Simulation summary

Formula	Space group	System	Theory	Cell volume per atom [Å³/atom]	experiment
Li3LaSb2	#164	-	PET-MAD-S 1.6+D3(BJ) (machine-learned potential)	22.4	-
Y2Fe2CSi2	#12	3 GPa	DFT-r2SCAN	15.0	-
Cs4BeAs2	#166	-	DFT-PBEsol	41.2	-
LaRu2SiP	#107	-	revTPSS	17.0	-
PbMg3Zn2Se6	#8	-	DFT-PBEsol	24.4	-
Ta3Pd2	#139	(001)-plane biaxial strain: +2%	DFT-r2SCAN	17.0	-
K2PbI4	#12	-	AM05	44.3	-
CdZn2Te3	#9	(001)-plane biaxial strain: +1.5%	SevenNet-l3i5+D3(BJ) (machine-learned potential)	30.9	-
Nb3Ti2Mo	#38	-	DFT-HSE06	17.1	-
NaLi2BrI2	#139	2 GPa	DFT-HSE06	24.9	-
MgAg2SiSe4	#121	-	DFT-r2SCAN	23.0	-
Mg6ZnO7	#139	(110)-plane biaxial strain: +1.6%	DFT-r2SCAN	9.5	-
Li3Tl	Fm-3m	+1% biaxial strain in the (111) plane	DFT-r2SCAN	18.6	unstrained Li3Tl (Fm-3m): volume = 18.55 Å³/atom (diffraction)
Mg3CdZn4Te8	#156	-	PET-OMAD-S (machine-learned potential)	30.7	-
RbInO2	#166	-	r2SCAN+rVV10	15.4	-
MgYAu2Cd2	#164	-	MS-PBEl	21.2	-